Computed values

SevenNet-l3i5 (machine-learned potential) predicts that orthorhombic NiPtGe2 in Pmc21 has a volume of 15.2 Å³/atom.

MACE-MPA-0 (machine-learned potential) gives cubic Hf2SrBaO6 in Fm-3m ((110) plane strained biaxially by +1.6%) a volume of 14.8 Å³/atom.

DFT-PBE gives rhombohedral Zn3MgO4 in R-3m a volume of 10.0 Å³/atom.

DFT (LDA) predicts that L10 PdFe in P4/mmm (ferromagnetic configuration) has a volume of 12.7 Å³/atom.

DFT-PBE gives TaNb3P4 in Pmm2 a volume of 16.1 Å³/atom.

DFT-PBEsol gives A15 IrMo3 ((110) plane strained biaxially by -0.75%) a volume of 15.0 Å³/atom.

PET-OMat-S (machine-learned potential) gives wurtzite CuCl ((0001) plane strained biaxially by +2%) a volume of 20.1 Å³/atom. Experiment gives unstrained CuCl (P63mc) a volume of 21.25 Å³/atom (diffraction).

PET-OMAD-S (machine-learned potential) gives rhombohedral GaInN2 in R3m a volume of 13.4 Å³/atom.

SevenNet-0 (machine-learned potential) predicts that trigonal AlIn2Sb3 in P3m1 has a volume of 34.3 Å³/atom.

DFT-PBE predicts that orthorhombic Ag2Pd in Immm has a volume of 16.9 Å³/atom.

DFT-PBE gives hexagonal Al3Ni2Er in P6/mmm a volume of 15.7 Å³/atom.

DFT-PBEsol gives Li3Fe3PdO8 in R-3m (+1.6% biaxial strain in the (0001) plane) a volume of 10.0 Å³/atom.

PBE+U gives orthorhombic Sn3CdRh2Gd2 in Cmcm a volume of 23.1 Å³/atom.

DFT-PBEsol predicts that cubic Cr3Si in Pm-3n has a volume of 11.1 Å³/atom. In the lab, it shows a volume of 11.81 Å³/atom (diffraction).

DFT (LDA) gives monoclinic BiSbI in Cm a volume of 34.2 Å³/atom.

DFT-PBEsol predicts that rhombohedral AlBN2 in R3m has a volume of 8.2 Å³/atom.

DFT-PBEsol predicts that Pb2Sn8Se5Te5 in Cm (-1.6% biaxial strain in the (001) plane) has a volume of 28.6 Å³/atom.

DFT-r2SCAN predicts that orthorhombic AlTiAs in Fdd2 ((001) plane strained biaxially by +3.6%) has a volume of 16.7 Å³/atom.

TPSS predicts that δ-TiH2 in Fm-3m has a volume of 7.1 Å³/atom. Experiment gives it a volume of 7.25 Å³/atom (diffraction).

PET-OMAD-S (machine-learned potential) predicts that rhombohedral TiHfC in R3m ((10-10) plane strained biaxially by +1.5%) has a volume of 14.8 Å³/atom.

DFT-PBEsol predicts that cubic Al2ScLaO6 in Fm-3m has a volume of 10.1 Å³/atom.

DFT-PBE gives BaCd2Sb2 in P-3m1 a volume of 33.5 Å³/atom.

DFT (LDA) gives Cs2SnI6 in Fm-3m a volume of 40.7 Å³/atom. In the lab, it shows a volume of 43.67 Å³/atom (293 K, diffraction).

vdW-DF-cx gives VTi3Si2Ge2 in Pm (-1.2% biaxial strain in the (010) plane) a volume of 14.8 Å³/atom.

DFT-PBE gives orthorhombic Ga2Zn2Au in Ccc2 a volume of 18.1 Å³/atom.

SevenNet-0 (machine-learned potential) predicts that Tb3Al in Pm-3m (-2% uniaxial strain along [111]) has a volume of 27.1 Å³/atom.

rigid-ion Morse (force field) gives rhombohedral AlScMgO4 in R3m a volume of 10.8 Å³/atom.

MEAM (force field) predicts that alpha-Y (8 GPa) has a volume of 28.9 Å³/atom. When Y (P63/mmc) at ambient pressure is measured, the volume is 33.79 Å³/atom (diffraction).

SevenNet-l3i5 (machine-learned potential) gives SnGe3S4 in Cmmm a volume of 21.5 Å³/atom.

GFN1-xTB (tight binding) gives cubic SiGe7 in P-43m ((111) plane strained biaxially by +0.8%) a volume of 24.3 Å³/atom.

PET-MAD-S 1.6 (machine-learned potential) gives orthorhombic Si3Ge2C3 in Cmm2 a volume of 13.3 Å³/atom.

MACE-MPA-0 (machine-learned potential) predicts that trigonal GeZn5O6 in P3m1 has a volume of 13.1 Å³/atom.